Crystal; Symmetry; Case; Functional; Atomic volume [A^3/atom]; expt.
Cs2ReF6; P-3m1; -; CHGNet 0.3.0 (machine-learned potential); 20.3; -
NiCuIn2; P-6m2, No. 187; -; BEEF-vdW; 18.1; -
CaCoSb2; P4/nmm, No. 129; under 4 GPa pressure; DFT-PBEsol; 21.0; -
Cd3Hg2STe4; R3m, No. 160; -; PET-OMat-S (machine-learned potential); 34.5; -
Li2CuTaS4; Pc, No. 7; -; DFT-r2SCAN; 20.7; -
Ti3S5; C2/c, No. 15; -; GFN1-xTB (tight binding); 17.9; -
Na2ZnSiSe4; I-4; -; DFT-HSE06; 26.0; -
NbGe2O6; P-31m; -; DFT-PBEsol; 10.2; -
Li2MgHgF6; P4/mmm, No. 123; -; rev-vdW-DF2; 15.7; -
NbCoCu4; F-43m; +3% biaxial strain in the (001) plane; DFT-PBEsol; 12.5; -
Zr4GaSi; I422; -; DFT-r2SCAN; 19.9; -
LaHgPb; P6_3mc, No. 186; -; DFT-HSE06; 29.0; -
TiV2N; P4/nmm, No. 129; -; OFR2; 11.5; -
carbon dioxide; Pbcn, No. 60; under 4.5 GPa pressure; r2SCAN+D3(BJ); 11.3; CO2 (Pa-3) at ambient pressure: volume = 14.82 Å³/atom (150 K, diffraction)
Pd5AuAgIn5; Cm, No. 8; (100)-plane biaxial strain: -1%; PET-OMAD-S (machine-learned potential); 19.8; -
aluminum sulfide; I4_1md, No. 109; -; PET-OMAD-S (machine-learned potential); 23.6; -